DFT results

compound, symmetry, case, measured, functional, remark, result
BaSrPt2As2, "P-3m1, trigonal", -, -, optB88-vdW, -, DOS within ~0.2 eV of E_F 0.756 states/eV per atom
Zr2NiAl, "Pmm2, orthorhombic", -, -, LDA, -, DOS within ~0.2 eV of E_F 1.019 states/eV per atom; average electron speed at the Fermi level 1.961 10⁵ m/s
CsKRb2Te2, P-3m1, -, -, WC, -, m_h* (harmonic average over directions) 0.482 m0
In2ZnZrN4, "Pm, monoclinic", -, -, SCAN+rVV10, -, electron effective mass 0.20 m0
elemental nitrogen, "C2/c, monoclinic", under uniaxial strain of +2% in the [001] direction, unstrained N2 (solid): density 1.04 g/cm³ (solid state), rev-vdW-DF2, -, length of lattice vector a 6.259 Å; cell parameter along the b axis 3.981 Å; lattice parameter c 7.130 Å; crystal density 1.099 g/cc; average distance from each atom to its closest neighbor 1.108 Å; shortest N nearest-neighbour distance 1.108 Å
VSnS2Se2, "P-3m1, trigonal", -, -, rVV10, -, cell volume per atom 22.5 Å3/atom
MgTiZnPt, "F-43m, cubic", -, -, PBEsol, -, cell volume per atom 15.3 Å3/atom
SrSnSe2, "Cm, monoclinic", -, -, r2SCAN, -, electron effective mass 0.23 m0
CaSc2Pt3, "P4/mmm, tetragonal", -, -, PBEsol, -, "DOS within ~0.2 eV of E_F 0.541 states/eV per atom; ħω_p (directional average) 6.285 eV; ab-plane unscreened plasma frequency 6.447 eV; ħω_p,c 5.946 eV; directionally averaged resistivity–mean free path product 9.496 10⁻¹⁶ Ω m²; (ρλ)_ab 9.266 10⁻¹⁶ Ω m²"
lithium rubidium sulphate, "F-43m, cubic", -, -, SevenNet-0 (machine-learned potential), -, Hill-averaged shear modulus G_H 13.07 GPa; Hill-averaged Young's modulus 35.23 GPa; C11 46.70 GPa; C12 34.47 GPa; C44 21.61 GPa; polycrystalline Poisson's ratio ν (Hill average) 0.348
Y4Ga3Si, "Cm, monoclinic", -, -, HSE06, -, bulk elastic modulus 76 GPa
BeCd3S3Se, P3m1, at 1 GPa, -, r²SCAN+D4, -, computed minimum direct band gap 1.485 eV
CdO, F-43m, at 12 GPa, CdO (Fm-3m) at ambient pressure: volume 12.94 Å³/atom (diffraction), r2SCAN, -, cell volume per atom 15.1 Å3/atom
KGaH2, Cmcm, -, -, MACE-MPA-0 (machine-learned potential), -, cell volume per atom 18.7 Å3/atom
Pt2Au3, "R-3m, rhombohedral", +1% biaxial strain parallel to (0001), -, OFR2, -, cell volume per atom 16.4 Å3/atom
Cs2Be2PAs, "P-6m2, hexagonal", -, -, PET-OMat-S (machine-learned potential), -, lowest zone-center optical phonon frequency (negative if imaginary) -33.59 cm-1
WNi6Zn, "P4/mmm, tetragonal", -1% biaxial strain parallel to (001), -, PBEsol, -, computed bandgap energy 0.00 eV
LuCoIrGe2, I-4m2, -1.5% biaxial strain in the (001) plane, -, r2SCAN, -, length of lattice vector a 3.932 Å; lattice parameter c 10.29 Å; crystal density 11.93 g/cc; average distance from each atom to its closest neighbor 2.510 Å; shortest Co nearest-neighbour distance 2.376 Å; d_max from Co to its first coordination shell 2.376 Å
HfRh2Fe, "P4/mmm, tetragonal", -, -, HSE06, not the ground state, total magnetic moment per atom 0.92 μ_B/atom
potassium azide, "R-3m, rhombohedral", -, -, LDA, -, electron effective mass 1.00 m0
Ca2BiSb2, "Immm, orthorhombic", -, -, BEEF-vdW, -, heat of formation -0.67 eV atom⁻¹
TaCuNi, "P63/mmc, hexagonal", -, -, HSE06, -, DOS within ~0.2 eV of E_F 0.530 states/eV per atom
NaLiSrSiO4, I-4, -3% biaxial strain in the (001) plane, -, HSE06, -, computed minimum direct band gap 6.803 eV
LaBr2, R3m, "+2.4% biaxial strain in the (0001) plane, other dimensions held", -, r²SCAN+D3(BJ), -, lowest zone-center optical phonon frequency (negative if imaginary) 62.58 cm-1
Mg2Zn3Se5, "I-4m2, tetragonal", -, -, PET-OMAD-S (machine-learned potential), -, Hill-averaged shear modulus G_H 20.64 GPa; Hill-averaged Young's modulus 55.01 GPa; C11 89.47 GPa; C12 27.72 GPa; C13 46.08 GPa; C33 74.31 GPa
TaSn3Se8, "P2/m, monoclinic", -, -, r²SCAN+D3(BJ), -, cell volume per atom 25.7 Å3/atom
cubic rhenium(VI) oxide, "Pm-3m, cubic", under uniaxial strain of +0.5% in the [111] direction, "unstrained ReO3 (Pm-3m): band gap 0 eV (a metal, no gap)", WC, -, computed bandgap energy 0.00 eV
YLuPAsO8, "I-4m2, tetragonal", -, -, HSE06, -, computed minimum direct band gap 6.423 eV
dilithium peroxide, "P-6m2, hexagonal", at p = 8 GPa, "LiO (P63/mmc) at ambient pressure: optical gap 3.0 eV (powder, 295 K, UV/Vis diffuse reflectance)", TASK, -, computed minimum direct band gap 3.460 eV
LiAlS2, P3m1, -, -, LDA, -, heat of formation -1.35 eV atom⁻¹
HfZrPt2S8, C2/m, -, -, r2SCAN, doubtful: it includes the strain energy of another functional's geometry, heat of formation -1.13 eV atom⁻¹
GeSi5, "Imm2, orthorhombic", -, -, r2SCAN, -, length of lattice vector a 3.873 Å; cell parameter along the b axis 11.62 Å; lattice parameter c 5.477 Å; crystal density 2.871 g/cc; average distance from each atom to its closest neighbor 2.362 Å